DFT results

At the r2SCAN+D3(BJ)-ATM level, Sn2TiO4 (space group P42/mbc) shows a volume of 15.2 Å³ per atom.

According to r²SCAN, ordered Mg0.2Cd0.8S0.8Te0.2 (space group I-4m2) has a lattice constant a of 4.253 Å, a lattice constant c of 29.44 Å, a density of 4.553 g/cm³ and a mean distance to the nearest neighbour of 2.558 Å.

According to HSE06, Cd3PbS3Se (space group Amm2) (remark: doubtful: it includes the strain energy of another functional's geometry) has a formation energy of -0.62 eV per atom.

At the rMS-RPBEl level, LuNdO2 (space group R-3m) (on the lattice of GdNdO2) shows a density of states within about 0.2 eV of the Fermi level of 0.619 states/eV per atom, a mean Fermi velocity of 2.769 10⁵ m/s, a spin polarisation near the Fermi level of 53.96 % and a largest spin moment on one atom of 3.195 μB.

At the B1WC level, Cu4P3S4 (space group P-1) (biaxial ε∥ = -2.4%, (001) plane) shows a calculated band gap of 2.05 eV.

According to LDA, Co2Ni (space group P-3m1) (remark: doubtful: it includes the strain energy of another functional's geometry) has a formation energy of 0.01 eV per atom.

According to rev-vdW-DF2, simple cubic Sn has a volume of 30.7 Å³ per atom. In experiments on Sn (I41/amd), the volume is 27.06 Å³/atom (298 K, diffraction).

According to TM, MnOZr3 (space group Cmcm) has a density of states within about 0.2 eV of the Fermi level of 0.651 states/eV per atom.

According to HSEsol, CuHf5Mn4 (space group P4/mmm) (+2.4% [110] uniaxial strain) has a calculated band gap of 0.00 eV.

According to PBEsol, AlAsGaN (space group Pmm2) (Pmm2 atomic arrangement with 44% mixed pairs) has a formation energy of -0.38 eV per atom.

At the MACE-MPA-0 (machine-learned potential) level, Ca2Fe3O8Sc (space group Cm) (remark: without LO-TO splitting) shows a highest zone-center phonon of 574 cm⁻¹.

At the rVV10 level, C24Cl16N2 (space group P2_1/c) shows a volume of 17.3 Å³ per atom.

At the r²SCAN level, In2O4Yb (space group C2/m) (lattice parameters set to YbFe2O4 values) shows a mean distance to the nearest neighbour of 1.978 Å and a mean distance from the In site to its 5 nearest neighbours of 2.038 Å.

At the PBEsol level, ordered Hf0.5Zr0.5Fe2 (space group F-43m) (+2% [001] uniaxial strain) shows an energy relative to the unstrained cell of 2.735 meV/atom and a uniaxial stress, positive in tension of 3.307 GPa.

According to TM, Pd2ScTe3 (space group P-3m1) (remark: doubtful: it relaxed to a cell whose proportions differ from the given one's by over 8%) has a formation energy of -0.53 eV per atom.

According to r²SCAN, AgCu2LaBi2 (space group P-3m1) has a volume of 22.8 Å³ per atom.